Comparing methods with experiment: lattice constant c

NdOBr (P4/nmm): calculated: rev-vdW-DF2 7.443 Å | lab: 7.579 Å (PbFCl type); 7.597 Å (powder X-ray diffraction)
BaMo3Te3 (P63/m): calculated: r2SCAN 4.599 Å | lab: 4.57 Å
Ta5Ge3 (I4/mcm): calculated: PBEsol 11.96 Å; PBE 12.1 Å; PBE0 12.02 Å; r2SCAN 12.03 Å; LDA 11.87 Å | lab: 12.01 Å (α, tetragonal)
Be17Hf2 (R-3m): calculated: r2SCAN 10.89 Å | lab: 10.93 Å (Nb2Be17 type)